Computed values

1. RhIrO4 (Cmmm), v_Ir^0, 24-atom simulation cell: WC density of states within about 0.4 eV of the Fermi energy 0.661 states/eV per atom
2. Si3H, sheet: DFT (PBE) ionization potential (IP) 4.84 eV
3. L1₁-ordered PtCu, Cu_Pt^0, 32-atom simulation cell: DFT (PBEsol) average outward breathing displacement of the defect's nearest neighbours -0.026 Å, maximum atomic displacement in the host lattice 0.030 Å
4. CrB-type calcium monosilicide(001) surface, 3.9 Å thick film: DFT (PBEsol) work function φ 2.84 eV
5. TaNbP4 (Cm): PET-MAD-S 1.6 (machine-learned potential) mean atomic volume 16.0 Å³ per atom
6. W2Ag (Fmmm): EAM (force field) G_Hill 82.63 GPa, VRH Young's modulus 218.2 GPa, Poisson's ratio νH in the Hill approximation 0.321, polycrystalline longitudinal sound velocity 4.472 km s⁻¹, vt (polycrystal) 2.299 km s⁻¹, elastic-constant Debye temperature TD 299.1 K
7. manganese molybdate (P2/c): MACE-MPA-0 (machine-learned potential) (remark: not the ground state) mean atomic volume 12.1 Å³ per atom; vs expt.: MnMoO4 (C2/m): volume = 14.23 Å³/atom (diffraction)
8. SiGe3O8 (C2), v_O^0 (site 4 of 4), 24-atom cell, μi = μi(pure element): r2SCAN meta-GGA formation enthalpy 4.24 eV
9. B20 AuBe(001) surface, 7.0 Å thick film: DFT (PBEsol) surface energy per unit area 1.34 J m⁻²
10. WSeTe (P6_3mc): r2SCAN+D3(BJ) calculated electronic band gap 0.93 eV
11. Co4GeSi3 (R3), Ge_Si^0, 32-atom cell, μi = μi(pure element): MACE-MPA-0 (machine-learned potential) formation enthalpy 0.88 eV
12. CdCl2-type NiCl2 (R-3m), sheet, 1 layer: DFT-LDA highest spin magnetic moment among all atomic sites 1.413 Bohr magnetons
13. BaSrF4 (R-3m), (11-20) surface, 8.6 Å film: DFT (PBEsol) EA 0.94 eV
14. CdHgZnTe3(010) surface (Imm2), 6.9 Å thick film: HSE06@PBE ionization potential (IP) 5.54 eV
15. Hf2ZrMoO8 (Amm2), v_O^0 (site 4 of 6), 24-atom simulation cell: DFT (PBE) calculated widest band gap in the vicinity of the Fermi level 1.441 eV, calculated highest occupied to lowest unoccupied eigenvalue gap 0.148 eV
16. CaF2 (Pnma), (001) surface, 13.9 Å film: PBE0@PBE EA 0.65 eV